{"formula": "Al2GaP3", "sg": "No. 9", "case": "+3% biaxial strain in the (001) plane", "xc": "r²SCAN+D3(BJ)", "calculated smallest valence-to-conduction band gap at the same k-point [eV]": 2.023}
{"formula": "ZrTi2N3", "sg": "No. 139", "xc": "DFT-PBE", "E_f [eV per atom]": -1.76}
{"formula": "ZrTiO4", "sg": "No. 119", "case": "+0.8% biaxial strain in the (001) plane", "xc": "DFT-PBE", "total energy per atom referenced to zero strain [meV atom⁻¹]": 1.177, "average in-plane stress (σ_xx + σ_yy)/2 (tensile > 0) [GPa]": 1.976}
{"formula": "CdAl2HfO6", "sg": "P-3m1", "case": "+3% biaxial strain in the (0001) plane, other dimensions held", "xc": "HSE06@PBE", "calculated band-gap energy [eV]": 3.28}
{"formula": "Zn4SSeTe2", "sg": "No. 6", "xc": "DFT-PBE", "harmonic average of the effective mass of holes over crystal directions [m_0]": 0.182}
{"formula": "Ga3AlAs3Bi", "sg": "No. 6", "xc": "DFT-PBEsol", "E_f [eV per atom]": -0.19}
{"formula": "delta-NbNi3", "xc": "DFT (LDA)", "remark": "doubtful: it includes the strain energy of another functional's geometry", "E_f [eV per atom]": -0.35, "lab value": "formation enthalpy = -130 kJ/mol, or -0.33 eV per atom (give or take 0.049, by calorimetry)"}
{"formula": "Mn2PAs", "sg": "No. 31", "xc": "MACE-MPA-0 (machine-learned potential)", "wavenumber of the lowest-lying optical phonon at the Brillouin zone centre (negative if imaginary) [cm^-1]": 132.2}
{"formula": "Pb2HfZrO6", "sg": "Fm-3m", "case": "on the lattice of Pb2HfTiO6", "xc": "DFT-PBEsol", "calculated band-gap energy [eV]": 2.38}
{"formula": "Ga2Te5", "sg": "No. 87", "xc": "DFT-PBEsol", "unit cell dimension a [Å]": 7.875, "lattice parameter c [Å]": 6.813, "crystallographic density D_x [g/cc]": 6.110, "mean distance to the closest neighbouring atom [Å]": 2.704, "lab value": "a = 7.913, c = 6.848 Å (X-ray diffraction), density = 5.85 g/cm³ (tetragonal, single crystal, directly measured density)"}
{"formula": "AlIn3O6", "sg": "No. 146", "xc": "MACE-MPA-0 (machine-learned potential)", "bulk modulus K [GPa]": 165}
{"formula": "CdZnS2", "sg": "P-4m2", "xc": "DFT-PBE", "relative energy E_rel (reference: R3m structure) [meV atom⁻¹]": -13.85}